Simulation summary

Compound, Symmetry, System, Method, Remark, Result, experimental value
BaSe, P6_3/mmc, "0.5 GPa, relaxed from P63/mmc", PBEsol+D3, doubtful: it includes the strain energy of another functional's geometry, enthalpy referenced to the rock salt (B1) polymorph 54.17 meV per atom, -
Pb2HfGeSi2N8, Cm, -, MACE-MPA-0 (machine-learned potential), -, volume per atom 11.8 A^3/atom, -
ZrTiO4, P-4m2, P = 5 GPa, GW (G0W0 from PBE), -, computed bandgap energy 3.86 eV, "ZrTiO4 (alloy, Pbcn) at ambient pressure: band gap 3.65 eV (diffuse reflectance at room temperature)"
InGaAl2O6, Cm, "+4.5% biaxial strain in the (100) plane, other dimensions held", PBE+D3(BJ), -, computed bandgap energy 2.15 eV, -
VTe2, -, nanosheet, WC, -, work function Φ 4.60 eV, -
MoSSe, -, "nanosheet, uniaxial strain ε_yy = +1.5%, y in-plane and ⊥ shortest lattice vector", GGA-PBE, doubtful, EA 4.52 eV, -
Sr2TiZrO6, P4/mmm, -, GGA-PBE, -, formation energy from the elements -3.20 eV atom⁻¹, -
cubic SrRuO3, Pm-3m, -, GGA-PBEsol, -, net magnetic moment μ 0.27 μB per atom, "SrRuO3 (orthorhombic perovskite, Pnma): saturation moment per atom 0.28 μB"
NaLaTi2O6, Pmm2, at 10 GPa, r²SCAN, doubtful, directional harmonic mean hole mass ⟨1/m_h*⟩⁻¹ 1.172 m_e, -
Ag7Mg, P-6m2, -, GGA-PBEsol, -, volume per atom 16.8 A^3/atom, -
NbVO5, Cm, "(001)-plane biaxial strain: +3%, cell clamped out of plane", GGA-PBE, -, directional harmonic mean hole mass ⟨1/m_h*⟩⁻¹ 2.328 m_e; strain energy 26.24 meV per atom; half-trace of the in-plane stress tensor (compression negative) 9.601 GPa, -
NbSiC2, P3m1, -, PET-OMAD-S (machine-learned potential), -, compression modulus 198 GPa, -
Cu3TeS3Cl, R3m, "(10-10)-plane biaxial strain: -2.4%, cell clamped out of plane", CHGNet 0.3.0 (machine-learned potential), -, strain energy 6.867 meV per atom; half-trace of the in-plane stress tensor (compression negative) -2.260 GPa, -
Sr3LuFeO6, R-3c, -, r²SCAN, -, largest atomic spin magnetic moment 4.060 μ_B, -
B2 NiMn, -, "-4.5% [111] uniaxial strain, lateral dimensions fixed", PW91, -, density of electronic states g(E) within roughly 0.2 eV on either side of the Fermi level 0.804 states/eV per atom; average Fermi velocity 3.321 10⁵ m/s; spin polarization near E_F -59.29 %; largest atomic spin magnetic moment 3.297 μ_B, -
PbSnO3, Amm2, "(010)-plane biaxial strain: +2.25%, cell clamped out of plane", GGA-PBEsol, -, computed bandgap energy 0.67 eV, "unstrained PbSnO3 (Fd-3m): band gap 2.8 eV (powder, UV-vis diffuse reflectance)"
IrAl5, C2/m, -, GGA-PBE, -, volume per atom 15.3 A^3/atom, -
Pb6Sn2Se7Te, Pm, -, GGA-PBEsol, -, volume per atom 28.5 A^3/atom, -
FeB2, P6/mmm, -, WC, -, density of electronic states g(E) within roughly 0.2 eV on either side of the Fermi level 0.645 states/eV per atom; average Fermi velocity 3.396 10⁵ m/s; spin polarization near E_F -47.57 %; largest atomic spin magnetic moment 0.614 μ_B, -
SnSi3C4, Amm2, -, GFN1-xTB (tight binding), -, volume per atom 11.7 A^3/atom, -
Fe2SeS, P-6m2, constrained to the Ti2SeS lattice, GGA-PBEsol, -, minimum optical phonon frequency ω_min at the Γ point (imaginary modes negative) 72.24 cm⁻¹, -
rock-salt TiN, Fm-3m, "+2.4% biaxial strain in the (111) plane, other dimensions held", GFN1-xTB (tight binding), -, strain energy 18.44 meV per atom; half-trace of the in-plane stress tensor (compression negative) 11.54 GPa, -
CoSO4, Cmcm, -, GGA-PBEsol, -, calculated density 3.927 g/cm3; mean nearest-neighbour distance 1.566 angstrom; a 5.178 angstrom; lattice parameter b 7.843 angstrom; lattice parameter c 6.455 angstrom; mean distance d_avg of the 6 nearest atoms from the Co site 2.081 angstrom, "density 3.87 g/cm³ (low-temperature orthorhombic, NiSO4 type, powder, 298 K), a = 5.198 Å (298 K, powder X-ray diffraction, on the paper's own axes)"
Fe3Co2Ni, P-3m1, -, SevenNet-0 (machine-learned potential), -, minimum optical phonon frequency ω_min at the Γ point (imaginary modes negative) 90.86 cm⁻¹, -
CoRu3Si8, Pm-3m, -, GGA-PBE, -, computed bandgap energy 0.00 eV, -
RbMg3MnF9, P-6c2, -, PBE+U, -, volume per atom 19.0 A^3/atom, -
monoclinic BaBiO3, C2/m, under +2.25% shear between [100] and [010], r²SCAN, -, computed smallest direct gap 1.234 eV, -
Mg2PCl, R3m, -, GGA-PBEsol, -, elastic constant C33 30.82 GPa; elastic constant C44 10.38 GPa; Hill-averaged Poisson ratio 0.347; polycrystalline longitudinal elastic wave velocity v_l 4.990 km/s; transverse wave speed c_T in a polycrystalline solid 2.415 km/s; Debye temperature from elastic constants 277.1 K, -
Ta2WMoS8, Pmm2, -1% biaxial strain parallel to (010), PBE+D3(BJ), -, volume per atom 17.8 A^3/atom, -
TiFeO3, R3c, -0.5% biaxial strain in the (0001) plane, GGA-PBE, -, strain perpendicular to the (0001) plane 0.556 %, -
GeSSe, -, sheet, PET-OMat-S+D3(BJ) (machine-learned potential), -, average in-plane Young's modulus Y_2D 61.76 N/m, -
ZrTiC2, P2/m, -, GGA-PBEsol, -, "calculated density 5.813 g/cm3; mean nearest-neighbour distance 2.181 angstrom; a 2.896 angstrom; lattice parameter b 2.978 angstrom; lattice parameter c 5.465 angstrom; ∠(a, c) of the conventional cell 98.71 °", -